Computed values

Cd5ZnS5Se (P2) | Stillinger-Weber (force field) | volume: 24 Å³/atom
monoclinic Cd<sub>6</sub>Mg<sub>2</sub>S<sub>3</sub>Se<sub>5</sub> (Cm), (001) biaxial strain, ε = -2% | MACE-MPA-0 (machine-learned potential) | volume: 27 Å³/atom
tetragonal Ni<sub>3</sub>Pt<sub>3</sub>Fe<sub>2</sub> (P4mm), (001) biaxial strain, ε = +2% | EAM (force field) | volume: 12 Å³/atom
fcc Al, pressurized to 12 GPa | revTPSS | volume: 14 Å³/atom; vs measured: Al (Fm-3m) at ambient pressure: volume = 16.41 Å³/atom (diffraction)
CsTlP2S6 (Imm2), +1.2% biaxial strain in the (100) plane | PET-OMAD-S (machine-learned potential) | volume: 27 Å³/atom
cubic Al<sub>3</sub>Ag (Pm-3m) | r2SCAN meta-GGA | volume: 17 Å³/atom
rhombohedral AlFe<sub>2</sub>O<sub>4</sub> (R3m) | PBE+U | volume: 11 Å³/atom
tetragonal RuTa | DFT-LDA | volume: 15 Å³/atom; vs measured: volume = 15.37 Å³/atom (diffraction)
cuprite (Cu<sub>2</sub>O), uniaxial strain ε = -3% along [111] | DFT (PBEsol) | volume: 13 Å³/atom; vs measured: unstrained Cu2O (Pn-3m): volume = 12.97 Å³/atom (diffraction)
gamma-TeO2 (P212121), +1% biaxial strain in the (100) plane | DFT (PBE) | volume: 17 Å³/atom; vs measured: unstrained TeO2 (P212121): volume = 15.23 Å³/atom (diffraction)
tetragonal ZrHf<sub>2</sub>Sr<sub>3</sub>O<sub>9</sub> (P4/mmm) | r2SCAN meta-GGA | volume: 14 Å³/atom
trigonal Al<sub>3</sub>Cu<sub>2</sub> (P-3m1), (0001) biaxial strain, ε = -0.8% | r2SCAN meta-GGA | volume: 14 Å³/atom